Computed values

## Sc$_{2}$Ni$_{2}$Zn (Immm, No. 71), at 2 GPa
DFT-PBEsol results
average volume per atom: 15.1 Å³ per atom

## La$_{2}$STeH$_{2}$ (P$\bar{3}$m1, No. 164)
DFT-PBEsol results
average volume per atom: 19.5 Å³ per atom

## HfTi3O8 (Cm), -1% biaxial strain in the (100) plane
PET-OMat-S+D3(BJ) (machine-learned potential) results
average volume per atom: 12.1 Å³ per atom

## TiAu$_{4}$ (Pnma, No. 62), +0.75% biaxial strain in the (001) plane
DFT-HSE06 results
average volume per atom: 17.1 Å³ per atom

## orthorhombic NbWCu2Al4 (C222), P-4m2 ordered phase
PET-OMAD-S (machine-learned potential) results
average volume per atom: 14.4 Å³ per atom

## Mg$_{2}$SnSe$_{4}$ (Fd$\bar{3}$m, No. 227), -0.8% biaxial strain in the (001) plane
DFT-PBEsol results
average volume per atom: 24.4 Å³ per atom

## RuPd$_{3}$Ge$_{4}$ (Pm, No. 6)
DFT-r2SCAN results
average volume per atom: 15.7 Å³ per atom

## Ta$_{5}$WMn$_{4}$ (P4/mmm, No. 123), at 6 GPa
r2SCAN+rVV10 results
average volume per atom: 14.3 Å³ per atom

## HfTaGe (P4/nmm, No. 129), at 7.5 GPa
DFT (LDA) results
average volume per atom: 16.8 Å³ per atom

## Zr$_{6}$FeSb$_{2}$ (P$\bar{6}$2m, No. 189)
DFT-PBEsol results
average volume per atom: 20.6 Å³ per atom

## Hg$_{2}$MgZnSe$_{4}$ (Aem2, No. 39)
DFT-r2SCAN results
average volume per atom: 26.9 Å³ per atom

## Ag$_{3}$Zn (Fm$\bar{3}$m, No. 225)
PET-OMAD-S (machine-learned potential) results
average volume per atom: 16.0 Å³ per atom

## Mn$_{23}$C$_{6}$ (Fm$\bar{3}$m, No. 225)
CHGNet 0.3.0 (machine-learned potential) results
average volume per atom: 9.8 Å³ per atom
lab value: volume 10.25 Å³/atom (298 K, diffraction)

## Li$_{7}$Au$_{2}$ (P$\bar{3}$1m, No. 162)
DFT-HSE06 results
average volume per atom: 17.0 Å³ per atom

## rock-salt InP (Fm$\bar{3}$m, No. 225), at 1 GPa
rSCAN results
average volume per atom: 20.4 Å³ per atom
lab value: InP (F-43m) at ambient pressure: volume 25.27 Å³/atom (diffraction)

## HfSnPt$_{2}$S$_{8}$ (C2/m, No. 12)
rev-vdW-DF2 results
average volume per atom: 20.4 Å³ per atom

## Nb$_{2}$C$_{3}$ (Cmcm, No. 63)
DFT-r2SCAN results
average volume per atom: 10.2 Å³ per atom

## V2O5 (Pbam)
DFT-r2SCAN results
average volume per atom: 13.6 Å³ per atom
lab value: V2O5 (Pmmn): volume 12.80 Å³/atom (292 K, diffraction)

## MnPtCoAl (F$\bar{4}$3m, No. 216)
DFT-r2SCAN results
average volume per atom: 13.2 Å³ per atom

## Th4N2Sb2SO (C222)
MACE-MPA-0 (machine-learned potential) results
average volume per atom: 22.5 Å³ per atom

## Hf4C3O (Cmmm)
MACE-MPA-0 (machine-learned potential) results
average volume per atom: 12.3 Å³ per atom

## In$_{2}$Ga$_{2}$ZnCuO$_{8}$ (Pm, No. 6), +2% uniaxial strain along [010]
DFT-r2SCAN results
average volume per atom: 11.7 Å³ per atom

## WTa (Cmme, No. 67)
EAM (force field) results
average volume per atom: 16.8 Å³ per atom

## Pd$_{5}$Cu (Cmmm, No. 65), +0.75% biaxial strain in the (001) plane
DFT-PBEsol results
average volume per atom: 14.1 Å³ per atom